Calculated properties

- tetragonal Fr2NbOF5 (space group I4mm), -4.5% axial strain in the [100] direction: PET-MAD-S 1.6 (machine-learned potential) volume 23.7 Å3/atom
- hexagonal sodium antimonide (space group P63/mmc): CHGNet 0.3.0 (machine-learned potential) volume 30.4 Å3/atom; vs experiment: volume 29.48 Å³/atom (diffraction)
- hexagonal CoAl2 (space group P-62m): PET-OMat-S (machine-learned potential) lowest zone-centre optic mode frequency (negative when imaginary) 127.0 cm⁻¹
- NbIr (space group P4/mmm), -0.5% uniaxial strain along [100]: DFT-r2SCAN (remark: without LO-TO splitting) highest phonon wavenumber at q = 0 (without LO–TO splitting) 206 cm⁻¹
- rhombohedral ordered MgS0.75Te0.25 (space group R3m): DFT (LDA) electron effective mass 0.21 m_e
- cubic CrPdNi4 (space group F-43m): r²SCAN+SOC (remark: not the ground state) density of states within about 0.2 eV of the Fermi energy 1.682 states/eV per atom, maximum site-projected spin moment 3.459 μ_B, maximum absolute local orbital moment 0.052 μ_B
- hexagonal ZrNi2Al (space group P63/mmc): DFT-PBEsol ΔE_f -0.65 eV/atom
- hexagonal TaAlB4 (space group P6/mmm): DFT-HSE06 ΔE_f -0.41 eV/atom
- rhombohedral NaLi2MoF6 (space group R-3), +1.5% axial strain in the [0001] direction: DFT-PBEsol total magnetic moment per atom 0.30 μ_B/atom
- orthorhombic ordered Mg0.5Zn0.5S0.5Se0.5 (space group Pmm2), pressure: 2 GPa: AK13 calculated minimum direct band gap 3.870 eV
- monoclinic Hf3N2 (space group C2/m): DFT (LDA) density of states within about 0.4 eV of the Fermi energy 0.406 states/eV per atom
- orthorhombic HfNb2Mo3 (space group Amm2), at the lattice parameters of TiNb2Mo3: HSE12s calculated bandgap energy 0.00 eV
- tetragonal ordered Sr0.5Ca0.5Cl2 (space group P4/mmm), superlattice with a 1 + 1 repeat: DFT-r2SCAN polycrystalline shear modulus in the Voigt-Reuss-Hill approximation 13.83 GPa, E_Hill 37.30 GPa, Hill-averaged Poisson ratio 0.349, speed of sound (longitudinal, polycrystalline) 4.617 km s⁻¹, speed of sound (shear waves, polycrystal) 2.224 km s⁻¹, Debye temperature from elastic wave velocities 249.1 K
- tetragonal LaNi2P2 (space group I4/mmm), pressure: 5 GPa: DFT-HSE06 calculated bandgap energy 0.00 eV; vs experiment: LaNi2P2 (I4/mmm) at ambient pressure: band gap 0 eV (metallic, no gap)
- orthorhombic ordered Cd0.25Hg0.75S0.5Te0.5 (space group Amm2): DFT-HSE06 (remark: doubtful: the gap is so narrow that the bands may be inverted) electron effective mass 0.03 m_e
- RbLi2ScSb2 (space group P-3m1): SG4 (remark: without LO-TO splitting) highest phonon wavenumber at q = 0 (without LO–TO splitting) 422 cm⁻¹
- ScGaAl2O6 (space group R3m): DFT-PBEsol lowest zone-centre optic mode frequency (negative when imaginary) 112.6 cm⁻¹, mean clamped-ion dielectric constant 3.955, directionally averaged long-wavelength refractive index 1.989, birefringence Δn (n_e − n_o) -0.056
- Ta3Cu2Al3 (space group P3m1): DFT-HSE06 (remark: doubtful: it includes the strain energy of another functional's geometry) ΔE_f -0.02 eV/atom
- orthorhombic ordered Ga0.2Sc0.6In0.2N (space group Imm2): DFT-PBEsol compression modulus 205 GPa
- Y2Na2S2TeSe (space group Amm2): r²SCAN-L calculated bandgap energy 1.48 eV
- triclinic Cd4Zn2Se2Te3S (space group P1): MACE-MPA-0 (machine-learned potential) (remark: without LO-TO splitting) highest phonon wavenumber at q = 0 (without LO–TO splitting) 255 cm⁻¹
- CaAg2Te2 (space group P-3m1): PBEsol+D3(BJ) volume 25.4 Å3/atom
- monoclinic HfTaTiSi6 (space group P2): PET-OMAD-S (machine-learned potential) compression modulus 150 GPa
- tetragonal YScAs2O8 (space group I-4m2): DFT-HSE06 unit-cell parameter a 6.920 Å, c 6.179 Å, density 4.621 g/cm3, average nearest-neighbour interatomic distance 1.774 Å, average distance between As and its 4 nearest neighbours 1.681 Å
- trigonal Mg3Zn3S2Te4 (space group P3m1), at the lattice parameters of Cd3Zn3S2Te4: DFT-r2SCAN average nearest-neighbour interatomic distance 2.578 Å, average Mg-site bond length (4 nearest neighbors) 2.694 Å
- chalcopyrite magnesium silicon phosphide: DFT-PBEsol elastic tensor component C44 50.01 GPa, Hill-averaged Poisson ratio 0.315, speed of sound (longitudinal, polycrystalline) 7.184 km s⁻¹, speed of sound (shear waves, polycrystal) 3.736 km s⁻¹, Debye temperature from elastic wave velocities 453.2 K
- monoclinic Mn6Bi3SeS2 (space group C2/m): HSEsol volume 21.2 Å3/atom
- tetragonal rubidium hexabromotellurate (Rb2TeBr6) (space group I4/m): DFT-r2SCAN calculated bandgap energy 2.26 eV; vs experiment: Rb2TeBr6 (Fm-3m): optical gap 2.07 eV (powder, UV-visible absorption edge)
- orthorhombic RbNa2P (space group Pmmn): DFT-PBEsol compression modulus 17 GPa
- Rb3YBr6 (space group R-3): DFT-PBEsol ΔE_f -1.97 eV/atom
- orthorhombic BiSbIn2O6 (space group Pmn21), +1% axial strain in the [001] direction: DFT-r2SCAN (remark: without LO-TO splitting) highest phonon wavenumber at q = 0 (without LO–TO splitting) 572 cm⁻¹
- tetragonal BaSrCa2Sb2O (space group I4mm), -3.6% (001) biaxial strain: DFT-HSE06 (remark: without LO-TO splitting) highest phonon wavenumber at q = 0 (without LO–TO splitting) 325 cm⁻¹